First-principles data

anti-NiAs-type niobium nitride, P63/mmc symmetry prior to optimization by PET-MAD-S 1.6 (machine-learned potential) => C44 172.2 GPa, Poisson's ratio ν_H in the Hill approximation 0.198, longitudinal sound velocity v_l (polycrystalline) 7.603 km/s, shear sound speed (polycrystalline) 4.665 km/s, θ_D from the mean sound velocity 695.2 K; vs lab value: NbN (hexagonal epsilon-NbN, P63/mmc): Poisson's ratio 0.272 (ceramic, 300 K, ultrasonic interferometry), longitudinal speed of sound 8.77 km/s (ceramic, 300 K, ultrasonic interferometry), transverse speed of sound 4.91 km/s (ceramic, 300 K, ultrasonic interferometry), Debye temperature 738 K (ceramic, 300 K, from elastic constants, ultrasonic interferometry)
ReSSe, two-dimensional (2D) nanosheet by GGA-PBE => work function 4.39 eV
Hf3TiAl2C2 (space group P3m1) by GGA-PBE => mean density of states in a window of roughly ±0.2 eV centred on E_F 0.323 states/eV per atom
monteponite (cadmium oxide) by GGA-PBE => Hill-averaged shear modulus G_H 43.48 GPa, E_Hill 117.1 GPa, C11 179.4 GPa, C12 100.7 GPa, C44 46.45 GPa, Poisson's ratio ν_H in the Hill approximation 0.346
Cu2InAlO4 (space group #12), -0.5% equibiaxial strain in (001) by AM05 (remark: doubtful) => orientationally averaged effective hole mass (harmonic average) 3.175 m0
MgZnGe2O6 (space group #8) by r²SCAN => computed smallest direct gap 2.434 eV
CSi3O8 (space group #12) by HSE06@PBE => computed smallest direct gap 5.145 eV
MgZnO2 (space group P3m1), -2% biaxial strain in the (10-10) plane by r²SCAN (remark: without LO-TO splitting) => maximum zone-center phonon frequency (no LO-TO splitting) 688 1/cm
inverse Heusler Mn2CoSi (space group F-43m) by GGA-PBE (remark: doubtful) => magnetic moment 0.75 μB per atom
Ge2PBr, two-dimensional (2D) nanosheet, strained -1% along both in-plane axes by GGA-PBEsol => CBM depth below vacuum 4.23 eV
PbHgSSe (space group #156) by DFT-LDA => volume 31.4 Å^3/atom
ruthenium tetroxide (space group #15), uniaxial strain ε = -0.8% along [001] by rev-vdW-DF2 => volume 15.2 Å^3/atom
GaAl2N3 (space group #21) by r²SCAN => volume 10.7 Å^3/atom
GeSi7 (space group #6), uniaxial strain ε = -1.2% along [001] by r²SCAN => E_strain 1.656 meV/atom, uniaxial normal stress (compression negative) -2.158 GPa
alpha-gallium nitride, B4-type starting model by PET-OMat-S (machine-learned potential) (remark: doubtful: it includes the strain energy of another functional's geometry) => E − E(P63mc) -279.8 meV/atom
L10 CoPt (space group P4/mmm) by GGA-PBEsol => ΔE_f -0.08 eV per atom
L12 Pd3Pt by GGA-PBE => volume 15.3 Å^3/atom
CrSi2 (space group P6422), -1.2% uniaxial strain along [0001] by GGA-PBEsol => average lateral strain 0.271 %
platinum disulfide, two-dimensional (2D) nanosheet by PET-OMat-S (machine-learned potential) => mean in-plane stiffness (2D Young's modulus) 70.85 N/m
MnZnOS (space group #156), uniaxial strain ε = -2.25% along [0001] by SevenNet-l3i5 (machine-learned potential) => E_strain 1.717 meV/atom, uniaxial normal stress (compression negative) -1.422 GPa
Mn2FePd3 (space group #47) by GGA-PBE (remark: not the ground state; doubtful: it includes the strain energy of another functional's geometry) => ΔE_f -0.07 eV per atom
ZrSnSe2Te2, sheet, +1.5% biaxial strain in its plane by GGA-PBEsol => average nearest-neighbor distance 2.750 Å, thickness d from the bottommost to the topmost atom 3.371 Å, smallest first-neighbour distance of tin 2.769 Å, largest Sn–ligand distance in the first coordination shell 2.972 Å
WMo3S6Se2 (space group #187), uniaxial strain ε = +2.25% along [11-20] by PBE+D3(BJ) => volume 18.1 Å^3/atom
zirconium nitride (space group #194), uniaxial strain ε = -3% along [1-100] by GGA-PBE => mean density of states in a window of roughly ±0.2 eV centred on E_F 0.285 states/eV per atom, E_strain 14.91 meV/atom, uniaxial normal stress (compression negative) -12.95 GPa